Within DFT (PBEsol), cooperite (PtS) (+0.5% biaxial strain in the (100) plane) is found to have a lowest optical-branch frequency at the BZ center (negative for an imaginary mode) of 106.6 cm⁻¹.
Within MACE-MPA-0 (machine-learned potential), FeCoB (space group Fmmm) (+1.6% biaxial strain in the (100) plane) is found to have a ΔE vs. the undeformed cell of 6.276 meV/atom and a half-trace of the in-plane stress tensor (compression negative) of 6.854 GPa.
Within revTPSS, YLuAl2O6 (space group I-42m) is found to have a theoretical band gap E_g of 3.83 eV.
Within HSE06@PBE, WMo2S6 (space group Cm) is found to have a theoretical min. direct gap of 1.801 eV.
WZr3Te8 (space group Imm2) (on the lattice of WMo3Te8) was studied in rev-vdW-DF2, where its theoretical band gap E_g equals 0.00 eV.
ordered Cd0.5Zn0.5S (space group Cm) (-0.5% uniaxial strain along [001]) was studied in Stillinger-Weber (force field), where its mean atomic volume equals 22.1 A^3/atom.
Hf2ZrTi2O10 (space group R3m) was studied in PET-OMat-S (machine-learned potential) (remark: without LO-TO splitting), where its highest Γ-point phonon frequency equals 615 cm⁻¹.
Sn4S5Se3 (space group Cm) (+1.6% uniaxial strain along [100], other dimensions held) was studied in DFT (PBEsol) (remark: doubtful), where its directional harmonic mean hole mass ⟨1/m_h*⟩⁻¹ equals 0.588 m₀.
NiSi2 (space group Fm-3m) (-1.2% uniaxial strain along [001]) was studied in DFT (PBE), where its mean atomic volume equals 13.4 A^3/atom. Experimentally, unstrained NiSi2 (Fm-3m) has a volume of 13.17 Å³/atom (diffraction).
Within r2SCAN meta-GGA, VO2 (space group P4_2/mnm) (on the lattice of SnO2) is found to have a magnetization M of 0.33 μ_B/atom.
ordered TiSi0.75Ge0.25 (space group Fmmm) (+2.4% uniaxial strain along [001]) was studied in MACE-MPA-0 (machine-learned potential), where its ΔE vs. the undeformed cell equals 1.731 meV/atom and its σ_uniaxial (tensile > 0) equals 1.629 GPa.
Within HSE06@PBE, ordered Ge0.125Si0.875 (space group P-4m2) is found to have a theoretical min. direct gap of 1.240 eV.
Hf2CN (space group P4/mmm) (-0.8% biaxial strain in the (001) plane) was studied in revTPSS, where its electronic density of states near the Fermi level (within about 0.2 eV) equals 0.214 states/eV per atom, its average Fermi velocity equals 9.164 10⁵ m/s, its ΔE vs. the undeformed cell equals 3.315 meV/atom and its half-trace of the in-plane stress tensor (compression negative) equals -5.541 GPa.
Li2MnO2F (space group Cc) (+1% biaxial strain in the (001) plane) was studied in DFT (PBEsol), where its magnetization M equals 0.67 μ_B/atom.
Within DFT (PBE), tetragonal La2CoO4 (space group I4/mmm) (spins alternating (101) planes) is found to have a mean atomic volume of 13.4 A^3/atom. Experimentally, La2CoO4 (Cmce) has a volume of 13.50 Å³/atom (diffraction).
HgGeSeTe (space group P4/mmm) was studied in PET-OMat-S (machine-learned potential), where its elastic modulus C44 equals 14.68 GPa, its Poisson's ratio (Voigt–Reuss–Hill average) equals 0.314, its v_L (polycrystal) equals 3.321 km/s, its speed of sound (shear waves, polycrystal) equals 1.729 km/s and its Θ_D (elastic) equals 193.7 K.
Within EAM (force field), Cu (space group Fm-3m) is found to have a v_L (polycrystal) of 4.753 km/s, a speed of sound (shear waves, polycrystal) of 2.317 km/s and a Θ_D (elastic) of 340.3 K. As measured, it has a longitudinal speed of sound of 4.76 km/s (293 K, ultrasonic), a transverse speed of sound of 2.3 km/s (rolled) and a Debye temperature of 343 K (low-temperature value).
WNb2C3 (space group P-3m1) was studied in PET-OMAD-S (machine-learned potential), where its mean atomic volume equals 10.8 A^3/atom.
Within DFT (PBEsol), MgCdScGa3O8 (space group R3m) (on the lattice of MgCdAlGa3O8) is found to have an average nearest-neighbor distance of 1.980 Å and an average distance from the Sc site to its 6 nearest neighbors of 2.062 Å.
Within HSE06@PBE, a free-standing 2D crystal of ordered SnSe0.5S1.5 (+3% biaxial strain in its plane) is found to have an IP of 7.22 eV.
A free-standing 2D crystal of GaTe (+1.2% biaxial strain in its plane) was studied in HSE06@PBE, where its EA equals 3.52 eV.
Fe2CoNi (space group P4/mmm) was studied in DFT (PBEsol), where its enthalpy of formation equals 0.04 eV/atom.
OsSnSe (space group Pmn2_1) was studied in DFT (PBE), where its enthalpy of formation equals -0.06 eV/atom.
rock-salt TiN was studied in LAK, where its electronic density of states near the Fermi level (within about 0.4 eV) equals 0.425 states/eV per atom.